{"compound": "WFeCo6", "space_group": "P4/mmm, No. 123", "method": "PBEsol", "remark": "not the ground state", "crystallographic density Dx [g/cm3]": 11.48, "cell length c [angstrom]": 3.496}
{"compound": "Y4AuHg", "space_group": "P4/mmm, No. 123", "method": "WC", "density of electronic states g(E) within roughly 0.2 eV on either side of the Fermi level [states/eV per atom]": 1.713}
{"compound": "CdNi3O4", "space_group": "Pm-3n, No. 223", "method": "SCAN", "calculated band-gap energy [eV]": 0.00}
{"compound": "KBaSb", "space_group": "F-43m, No. 216", "method": "PET-MAD-S 1.6+D3(BJ) (machine-learned potential)", "compression modulus [GPa]": 21}
{"compound": "ZnSiO3", "space_group": "Cmcm", "method": "rigid-ion Morse (force field)", "lowest optical phonon frequency at Γ (imaginary shown as negative) [1/cm]": -84.26}
{"compound": "MnNi5Fe2", "space_group": "I4/mmm", "system": "-3% biaxial strain in the (001) plane", "method": "PBEsol+DMFT", "largest long-lived d-shell local moment in the paramagnetic state [μ_B]": 3.263, "largest instantaneous d-shell magnetic moment [μ_B]": 3.481}
{"compound": "PtAg5", "space_group": "P-62m, No. 189", "method": "BEEF-vdW", "enthalpy of formation [eV per atom]": 0.00}
{"compound": "HfSi3C4", "space_group": "Amm2", "method": "RPA@r2SCAN", "enthalpy of formation [eV per atom]": -0.11}
{"compound": "Ba3Au4In2", "space_group": "C2/m, No. 12", "system": "-1.6% axial strain in the [010] direction", "method": "OFR2", "calculated band-gap energy [eV]": 0.00}
{"compound": "Ti2Pd2GaSb", "space_group": "Ama2, No. 40", "system": "pressurized to 2.5 GPa", "method": "r2SCAN", "a [angstrom]": 8.517, "b [angstrom]": 8.543, "cell length c [angstrom]": 12.04, "crystallographic density Dx [g/cm3]": 7.583, "mean nearest-neighbour (NN) spacing [angstrom]": 2.557, "shortest bond length from Ti to its first coordination sphere [angstrom]": 2.462}
{"compound": "C2N2Se3", "space_group": "Pnma, No. 62", "method": "r2SCAN+D3(BJ)", "calculated direct gap Eg,dir [eV]": 2.221}
{"compound": "W2SeTe3", "space_group": "Pm", "system": "+1.5% biaxial strain in the (001) plane", "method": "mBEEF", "calculated band-gap energy [eV]": 0.00}
{"compound": "CoGaGe", "space_group": "P4/nmm", "system": "+2.4% biaxial strain in the (001) plane", "method": "PBEsol", "density of electronic states g(E) within roughly 0.2 eV on either side of the Fermi level [states/eV per atom]": 0.425, "spin polarization near the Fermi level [%]": 7.28, "maximum spin magnetic moment on a single atom [μ_B]": 0.571, "magnetocrystalline anisotropy energy (MAE, easy axis positive) [meV atom⁻¹]": 0.026, "E_MCA/V (easy axis positive) [MJ/m³]": 0.291, "atomic orbital magnetic moment (most magnetic element) [μ_B]": 0.032}
{"compound": "Cu6InSn", "space_group": "P-6m2, No. 187", "method": "PBEsol", "remark": "without LO-TO splitting", "top zone-centre optical mode [1/cm]": 228}
{"compound": "paraelectric BaAl2O4", "system": "ε_biax = +2.4% in the (0001) plane", "method": "PBEsol", "mean atomic volume [Å³/atom]": 15.4, "observed": "unstrained BaAl2O4 (P6322): volume = 14.88 Å³/atom (diffraction)"}
{"compound": "In2Al3AsP4", "space_group": "R3m, No. 160", "system": "ε_biax = +1.6% in the (0001) plane", "method": "HSE06", "mean atomic volume [Å³/atom]": 23.5}
{"compound": "Hf2FeIr3", "space_group": "Cmmm, No. 65", "system": "-0.75% axial strain in the [001] direction", "method": "HSE06", "density of electronic states g(E) within roughly 0.2 eV on either side of the Fermi level [states/eV per atom]": 0.308, "spin polarization near the Fermi level [%]": -32.42, "maximum spin magnetic moment on a single atom [μ_B]": 3.200}
{"compound": "ZrNi8", "space_group": "I4/mmm, No. 139", "method": "PBEsol", "density of electronic states g(E) within roughly 0.2 eV on either side of the Fermi level [states/eV per atom]": 1.336, "spin polarization near the Fermi level [%]": -44.19, "maximum spin magnetic moment on a single atom [μ_B]": 0.280}
{"compound": "monteponite (CdO)", "method": "TASK", "median optical transition energy [eV]": 7.642}
{"compound": "RbLiGeF6", "space_group": "P312, No. 149", "method": "PET-MAD-S 1.6 (machine-learned potential)", "enthalpy of formation [eV per atom]": -2.99}
{"compound": "EuCu2Ga2", "space_group": "P4/nmm", "method": "PBEsol", "magnetic moment per atom [Bohr magnetons per atom]": 1.38}
{"compound": "RuGaF6", "space_group": "R-3, No. 148", "method": "r2SCAN+D3(BJ)", "magnetic moment per atom [Bohr magnetons per atom]": 0.12}
{"compound": "Zr3O", "space_group": "R-3c, No. 167", "system": "ε_biax = +3% in the (11-20) plane", "method": "vdW-DF2", "mean atomic volume [Å³/atom]": 19.6, "observed": "unstrained Zr3O (R-3c): volume = 17.83 Å³/atom (diffraction)"}
{"compound": "Ag2InSeS2", "space_group": "Cc, No. 9", "system": "ε_biax = +1% in the (001) plane", "method": "r2SCAN", "remark": "doubtful: the average over energy may be far from the value at the Fermi level itself, and can even change the other way", "density of electronic states g(E) within roughly 0.4 eV on either side of the Fermi level [states/eV per atom]": 0.481}